Computed values

ordered CuBr<sub>0.75</sub>Cl<sub>0.25</sub> (Pm-3m, no. 221) was studied in r²SCAN, where its hole effective mass m<sub>h</sub>* harmonically averaged over directions equals 0.675 m_0.

Zr3TiO8 (I-42m) was studied in GGA-PBE, where its hole effective mass m<sub>h</sub>* harmonically averaged over directions equals 1.701 m_0.

Within r²SCAN, Ge5SiN8 (I-4) (-1% biaxial strain in the (001) plane) (remark: doubtful) is found to have a hole effective mass m<sub>h</sub>* harmonically averaged over directions of 1.437 m_0.

A 2D sheet of S<sub>3</sub>Sb<sub>2</sub> was studied in PBE+SOC, where its E<sub>vac</sub> − E<sub>CBM</sub> equals 5.29 eV.

ordered SnS<sub>1.5</sub>Se<sub>0.5</sub> (P2/m, no. 10) was studied in PBE+D3(BJ), where its mean atomic volume equals 23.2 Å³ per atom.

GeZnSi2O6 (R3) was studied in SevenNet-l3i5 (machine-learned potential) (remark: doubtful: it relaxed to a cell whose proportions differ from the given one's by over 8%), where its E<sub>f</sub> equals -2.05 eV/atom.

Al3GaAs4 (P-43m) (+4.5% biaxial strain in the (111) plane) was studied in SevenNet-l3i5 (machine-learned potential), where its elastic strain energy equals 36.09 meV/atom and its average in-plane stress (tensile positive) equals 5.136 GPa.

AsHg<sub>2</sub>RbSe (I-4m2, no. 119) was studied in GGA-PBEsol (remark: doubtful), where its mean atomic volume equals 33.6 Å³ per atom.

Within PBE+D3(BJ), AlAsBN (P-6m2, no. 187) (remark: without LO-TO splitting) is found to have a highest optical phonon frequency at Γ of 955 cm⁻¹.

the ruthenium cobalt nickel silicide RuCo<sub>2</sub>NiSi<sub>8</sub> (Pmmm, no. 47) (strained +2.4% in shear between [010] and [100]) was studied in GGA-PBEsol, where its density of electronic states g(E) within roughly 0.4 eV on either side of the Fermi level equals 0.340 states/eV per atom, its elastic strain energy equals 2.054 meV/atom and its tangential stress equals 2.126 GPa.

Nb2SeC (Imm2) was studied in SevenNet-0 (machine-learned potential) (remark: doubtful: it relaxed to a cell whose proportions differ from the given one's by over 8%), where its lowest optical-branch frequency at the BZ center (negative for an imaginary mode) equals 78.45 cm⁻¹.

Within MACE-MPA-0 (machine-learned potential), Ca<sub>2</sub>Cl<sub>2</sub>FeO<sub>2</sub> (I4/mmm, no. 139) is found to have a lowest optical-branch frequency at the BZ center (negative for an imaginary mode) of 73.96 cm⁻¹.

Within DFT-LDA, B<sub>8</sub>C<sub>4</sub>GdLa (I4/mmm, no. 139) is found to have a total magnetic moment per atom of 0.48 μB per atom.

Within GGA-PBEsol, PdSb (F-43m) is found to have a mean atomic volume of 25.9 Å³ per atom. Measurements on PdSb (P63/mmc) find a volume of 20.10 Å³/atom (diffraction).

Within GGA-PBE, ordered K<sub>0.5</sub>Li<sub>0.5</sub>AuS (Amm2, no. 38) is found to have a computed energy gap of 1.88 eV.

Within rigid-ion Morse (force field), TiSiO4 (C2) (+1% biaxial strain in the (001) plane) is found to have an elastic strain energy of 2.411 meV/atom and an average in-plane stress (tensile positive) of 1.931 GPa.